AlHfNiPd (space group F-43m, no. 216) was studied in DFT (LDA), where its mean density of states in a window of roughly ±0.2 eV centred on E_F equals 0.647 states/eV per atom and its average electron speed at the Fermi level equals 4.174 10⁵ m/s. MgNiSn2O6 (space group R3) was studied in hybrid DFT (HSE06) (remark: doubtful: it includes the strain energy of another functional's geometry), where its ΔH_f equals -1.84 eV per atom. Within MS-B86bl, Zr4PtGa (space group I422) is found to have a calculated electronic band gap of 0.00 eV. In4Se3S2 (space group C2/m) was studied in LAK, where its mean density of states in a window of roughly ±0.2 eV centred on E_F equals 0.236 states/eV per atom. C4CoHgN4Se4 (space group I-4, no. 82) (+0.8% biaxial strain parallel to (001)) was studied in hybrid DFT (HSE06), where its magnetic moment per atom equals 0.21 Bohr magnetons per atom. ReSe4W (space group P-3m1, no. 164) was studied in rev-vdW-DF2, where its a equals 3.300 angstrom, its lattice parameter c equals 25.89 angstrom, its volumetric mass density equals 9.332 g/cm³, its average distance from each atom to its closest neighbor equals 2.538 angstrom, its shortest center-to-vertex distance in the Se coordination polyhedron equals 2.519 angstrom and its first-shell Se bond distance (max.) equals 2.551 angstrom. Within PET-MAD-S 1.6+D3(BJ) (machine-learned potential), AgAsF4 (space group P4/mmm, no. 123) is found to have a cell volume per atom of 13.0 Å^3/atom. Within DFT (PBEsol), perovskite F3KNi (space group Pm-3m, no. 221) (-0.75% biaxial strain parallel to (001)) (remark: doubtful) is found to have a directionally averaged hole effective mass (harmonic mean) of 7.327 m₀. Ag4GeS6Si (space group Cm, no. 8) (at 2 GPa) was studied in DFT (PBEsol), where its cell volume per atom equals 20.5 Å^3/atom. tetradymite-type Bi2SeTe2 (+1.5% [11-20] uniaxial strain) was studied in PET-MAD-S 1.6+D3(BJ) (machine-learned potential), where its cell volume per atom equals 32.7 Å^3/atom. AgCu3Mo2Ni2 (space group P4mm, no. 99) was studied in DFT (r2SCAN), where its mean density of states in a window of roughly ±0.2 eV centred on E_F equals 0.709 states/eV per atom. Within DFT (LDA), β-Li3PO4 (space group Pmn21) (-3% uniaxial strain along [100]) is found to have a cell volume per atom of 9.1 Å^3/atom. As measured, unstrained Li3PO4 (Pmn21) has a volume of 9.72 Å³/atom (diffraction). Rb2NaZnF6 (space group I4/mmm) (on the lattice of K2NaZnF6) was studied in hybrid DFT (HSE06), where its mean density of states in a window of roughly ±0.2 eV centred on E_F equals 0.609 states/eV per atom. HfSe3 (space group P21/m, no. 11) (+1.5% [010] uniaxial strain) was studied in HSE06+D3, where its calculated electronic band gap equals 1.10 eV. In the lab, unstrained HfSe3 (ZrSe3 type, P21/m) shows an optical gap of 1.02 eV (diffuse reflectance spectroscopy). LaCrB4 (space group Cmmm) was studied in DFT (r2SCAN), where its calculated electronic band gap equals 0.00 eV. In4PS4Sb3 (space group Cm, no. 8) was studied in DFT (PBEsol), where its a equals 8.944 angstrom, its unit-cell edge length b equals 8.077 angstrom, its lattice parameter c equals 9.101 angstrom, its volumetric mass density equals 5.415 g/cm³, its average distance from each atom to its closest neighbor equals 2.547 angstrom and its conventional unit-cell parameter β equals 113.4 degrees. Within r2SCAN+D3(BJ), C5N4 (space group R3c, no. 161) is found to have a G_H of 9.19 GPa, a Hill-averaged Young's modulus of 21.19 GPa, a C11 of 21.98 GPa, a C12 of 2.09 GPa and a C13 of 2.96 GPa. Within PET-OMat-S (machine-learned potential), AgMg4Pd2Rh (space group R-3m, no. 166) (+2% biaxial strain parallel to (0001)) is found to have a cell volume per atom of 16.9 Å^3/atom. Within r2SCAN+D3(BJ), C18H10O2 (space group P21/c, no. 14) is found to have a volumetric mass density of 1.460 g/cm³, an average distance from each atom to its closest neighbor of 1.182 angstrom, an a of 9.228 angstrom, a unit-cell edge length b of 5.794 angstrom, a lattice parameter c of 13.29 angstrom and a conventional unit-cell parameter β of 124.2 degrees. Within PET-OMAD-S (machine-learned potential), C4Si2VW (space group P3m1, no. 156) is found to have a cell volume per atom of 11.1 Å^3/atom. CuLa2Zn2 (space group C2/m, no. 12) was studied in hybrid DFT (HSE06), where its cell volume per atom equals 23.9 Å^3/atom. AsBBaS4 (space group C2/m, no. 12) was studied in DFT (PBEsol), where its ΔH_f equals -0.89 eV per atom. C4H4N6S2 (space group C2/c) (at 4 GPa) was studied in HLE16, where its calculated lowest direct bandgap equals 3.675 eV. C4H7BrINS2 (space group Cc) (at 12 GPa) was studied in rVV10, where its lowest zone-centre optic mode frequency (negative when imaginary) equals 56.04 cm^-1.